First-principles data

r2SCAN+rVV10 gives indium tin telluride (In<sub>4</sub>SnTe<sub>7</sub>) (space group Pmn2<sub>1</sub>) a volume per atom of 37.9 Å^3/atom.
r2SCAN meta-GGA gives intermetallic CaCeAg<sub>4</sub> (space group Imm2) a volume per atom of 23.5 Å^3/atom.
r2SCAN meta-GGA gives ZrSiO<sub>4</sub> (space group I4<sub>1</sub>/amd) a volume per atom of 10.9 Å^3/atom. In the lab, it shows a volume of 10.90 Å³/atom (diffraction).
r2SCAN meta-GGA gives intermetallic SrAuSn<sub>3</sub> (space group I4mm) a volume per atom of 27.8 Å^3/atom.
r2SCAN meta-GGA predicts that LiAsN<sub>2</sub> (space group Pna2<sub>1</sub>) has a volume per atom of 10.8 Å^3/atom.
r2SCAN+rVV10 gives BaLa2ZnS5 (space group I4/mcm) a volume per atom of 24.0 Å^3/atom. Measurements on it find a volume of 24.20 Å³/atom (diffraction).
r2SCAN meta-GGA predicts that Ti<sub>3</sub>GeC (space group Cmcm) has a volume per atom of 13.8 Å^3/atom.
r2SCAN+rVV10 predicts that BeSnP2 (space group I-42d) has a volume per atom of 19.7 Å^3/atom.
r2SCAN+rVV10 gives lithium lanthanum silver telluride (LiLaAgTe<sub>4</sub>) (space group P4/nmm) a volume per atom of 28.5 Å^3/atom.
r2SCAN meta-GGA gives Pr3Si2 (space group P4/mbm) a volume per atom of 27.2 Å^3/atom.
r2SCAN meta-GGA predicts that intermetallic AcIr<sub>2</sub>Ga<sub>2</sub> (space group P4/nmm) has a volume per atom of 19.7 Å^3/atom.
r2SCAN meta-GGA gives lutetium rhodium boride (LuRh<sub>3</sub>B<sub>2</sub>) (space group P6/mmm) a volume per atom of 12.9 Å^3/atom.
r2SCAN meta-GGA gives lanthanum tin nitride (La<sub>3</sub>SnN<sub>2</sub>) (space group Pmmn) a volume per atom of 25.4 Å^3/atom.
r2SCAN+rVV10 gives strontium zirconium oxide (Sr<sub>3</sub>ZrO<sub>5</sub>) (space group I4/mcm) a volume per atom of 15.9 Å^3/atom.
r2SCAN+rVV10 gives hafnium tantalum silicide (HfTaSi) (space group I4/mmm) a volume per atom of 17.6 Å^3/atom.
r2SCAN meta-GGA gives niobium chromium silicide (Nb<sub>2</sub>Cr<sub>4</sub>Si<sub>5</sub>) (space group Ibam) (NSP calculation) a volume per atom of 12.8 Å^3/atom.